DFT results

Task: estimate the r²SCAN result for OSSb in I4/mmm, no. 139 (uniaxial [110] strain of +1%).
Answer: cell parameter a 3.841 Å, c-axis length 14.30 Å, theoretical density 5.347 g/cm3, avg. NN distance rNN 2.204 Å, minimum first-shell coordination distance d_min of O 2.279 Å and longest O–X distance (X = first-shell neighbor) 2.279 Å

Q: What does HSE give for CaHfN2 in P4/nmm?
A: The calculated minimum vertical band gap is 2.852 eV.

Q: What does r²SCAN give for FeNi3Al4 in P4/mmm (+2.4% biaxial strain in the (100) plane)?
A: The DOS near EF (about ±0.2 eV) is 0.578 states/eV per atom, the E(ε) − E(0) is 11.17 meV per atom and the half-trace of the in-plane stress tensor (compression negative) is 6.101 GPa.

Q: What does PET-OMAD-S (machine-learned potential) give for Cs2LiAlCl6 in Fm-3m?
A: The modulus of rigidity (Hill average) is 12.17 GPa, the polycrystalline Young's modulus (Hill) is 31.18 GPa, the elastic stiffness constant C11 is 32.43 GPa, the elastic stiffness constant C12 is 19.36 GPa, the elastic stiffness constant C44 is 18.44 GPa and the Poisson's ratio (Voigt–Reuss–Hill average) is 0.281.

Task: estimate the r²SCAN result for PdTa in P4/nmm, no. 129.
Answer: cell parameter a 3.288 Å, c-axis length 6.065 Å, theoretical density 14.56 g/cm3, avg. NN distance rNN 2.695 Å, minimum first-shell coordination distance d_min of Ta 2.695 Å and longest Ta–X distance (X = first-shell neighbor) 3.288 Å

Task: estimate the PET-OMat-S (machine-learned potential) result for WSi5C6 in P3m1.
Answer: elastic stiffness constant C44 105.7 GPa, Poisson's ratio (Voigt–Reuss–Hill average) 0.234, longitudinal sound velocity vl (polycrystalline) 8.871 km s⁻¹, aggregate shear-wave velocity VS 5.228 km s⁻¹ and θD from elastic constants 778.0 K

Q: What does HSE give for Ge2LaSi3 in Imm2, no. 44?
A: The calculated energy gap is 0.00 eV.

Q: What does HSE give for ordered Mg0.5Cd0.5Se0.25Te0.75 in Fmm2, no. 42?
A: The calculated minimum vertical band gap is 2.245 eV.

Q: What does r²SCAN give for DyO8V2Y in I-4m2, no. 119?
A: The total magnetic moment per atom is 0.42 μ_B/atom.

Q: What does r²SCAN give for HgPSb in Cm, no. 8 (+1.6% uniaxial deformation along [010], cell otherwise fixed)?
A: The DOS near EF (about ±0.2 eV) is 0.077 states/eV per atom.

Q: What does DD-PBE0 give for Br4Rb2Te in I4/mmm, no. 139?
A: The calculated energy gap is 4.08 eV.

Task: estimate the GGA-PBEsol result for CuInSn in F-43m, no. 216.
Answer: DOS near EF (about ±0.2 eV) 0.363 states/eV per atom, average Fermi velocity 11.74 10⁵ m/s, modulus of rigidity (Hill average) 25.44 GPa, polycrystalline Young's modulus (Hill) 68.42 GPa, elastic stiffness constant C11 113.5 GPa and elastic stiffness constant C12 53.30 GPa

Task: estimate the PET-OMAD-S+D3(BJ) (machine-learned potential) result for ordered In0.5Sc0.25Ga0.25N in R3m, no. 160.
Answer: formation energy per atom -0.57 eV/atom

Task: estimate the rVV10 result for β-InSe (uniaxial [11-20] strain of -1%) (remark: without LO-TO splitting).
Answer: highest Γ-point phonon frequency 213 1/cm
When unstrained InSe (P63/mmc) is measured, the highest zone-centre phonon is 227 cm⁻¹ (micro-Raman at room temperature).

Q: What does rVV10 give for S in P3221, no. 154 (uniaxial [0001] strain of +0.75%) (remark: doubtful: it relaxed to a cell whose proportions differ from the given one's by over 8%; without LO-TO splitting)?
A: The highest Γ-point phonon frequency is 470 1/cm.
When unstrained S (orthorhombic S8, Fddd) is measured, the highest zone-centre phonon is 470 cm⁻¹ (powder, Raman).

Task: estimate the r²SCAN+SOC result for ordered AlSb0.75As0.25 in R-3m, no. 166 (P = 4.5 GPa).
Answer: DOS near EF (about ±0.2 eV) 0.375 states/eV per atom